delafossite CuInO2 in R-3m, at 6 GPa by PBEsol → shear modulus (Hill average) 34.01 GPa, Young's modulus (Hill average) 95.40 GPa, elastic constant C11 206.3 GPa, elastic constant C12 100.1 GPa, elastic constant C13 138.4 GPa
NiRhAl2 in P4/mmm by PET-OMat-S (machine-learned potential) → shear modulus (Hill average) 73.53 GPa, Young's modulus (Hill average) 193.1 GPa, elastic constant C11 240.1 GPa, elastic constant C12 125.3 GPa, elastic constant C13 152.9 GPa, elastic constant C33 208.6 GPa
rutile GeO2 by PET-OMAD-S (machine-learned potential) → shear modulus (Hill average) 128.8 GPa, Young's modulus (Hill average) 325.2 GPa, elastic constant C11 282.7 GPa, elastic constant C12 179.7 GPa, elastic constant C13 164.6 GPa, elastic constant C33 528.9 GPa; vs experimental value: shear modulus = 150.8 GPa (rutile structure, 298 K, isotropic average), Young's modulus = 378 GPa (tetragonal, isotropic average), C11 = 337.2 GPa (rutile structure, 298 K), C12 = 188.2 GPa (single crystal, ultrasonics), C13 = 187.4 GPa (rutile structure, 298 K), C33 = 599.4 GPa (single crystal, ultrasonics)
CuAu-type NbIr by PET-OMAD-S (machine-learned potential) → shear modulus (Hill average) 92.67 GPa, Young's modulus (Hill average) 247.8 GPa, elastic constant C11 395.6 GPa, elastic constant C12 126.1 GPa, elastic constant C13 212.3 GPa, elastic constant C33 401.4 GPa; vs experimental value: Young's modulus = 268 GPa (L1_0)